Calculated properties

* HfS2 (R-3m): LDA (VWN) calculated minimum direct band gap 1.831 eV
* Ga2Al3N5 (R3m): r2SCAN calculated minimum direct band gap 3.394 eV; vs observed: Al0.6Ga0.4N (alloy, wurtzite, P63mc): band gap 4.72 eV (film, 295 K, optical transmission)
* trigonal Sc$_2$Sn$_2$Te$_5$ (P$\bar{3}$m1): HSE06 calculated minimum direct band gap 0.864 eV
* tetragonal AlBAs$_2$ (P$\bar{4}$m2), +0.8% uniaxial strain along [001]: HSE06 calculated minimum direct band gap 1.478 eV
* tetragonal B$_3$N$_2$As (I$\bar{4}$m2), +0.75% uniaxial strain along [110]: WC calculated minimum direct band gap 0.975 eV
* trigonal Ba$_2$H$_3$Cl (P$\bar{3}$m1): HISS calculated minimum direct band gap 3.854 eV
* monoclinic Li$_2$TeIBr$_5$ (Cm), +2% uniaxial strain along [100], other dimensions held: HSE06+D3 calculated minimum direct band gap 2.830 eV, strain energy per atom 1.131 meV atom⁻¹, applied uniaxial stress (σ > 0 for tension) 0.618 GPa
* orthorhombic K$_2$Se (Fdd2): RS-DDH calculated minimum direct band gap 3.858 eV